Calculations on Ta2FeRbO7 [Pmc21, #26] with r2SCAN yield a maximum atom-resolved spin moment of 4.060 μB. Calculations on NbSnCrO6 [R3, #146] with PBE+U yield a maximum atom-resolved spin moment of 1.220 μB. With PBEsol, we obtain for GdBi [Fm-3m] (-1.6% biaxial strain in the (111) plane) a maximum atom-resolved spin moment of 6.780 μB, an E(ε) − E(0) of 4.367 meV per atom and an average in-plane stress (tensile positive) of -1.311 GPa. Calculations on NaMnO2 [P-1] (-1% biaxial strain in the (001) plane) with PBEsol yield a maximum atom-resolved spin moment of 3.450 μB, an E(ε) − E(0) of 1.882 meV per atom and an average in-plane stress (tensile positive) of -2.552 GPa. As measured, unstrained NaMnO2 (P-1) has an ordered moment of 2.92 μB (for Mn, neutron powder diffraction).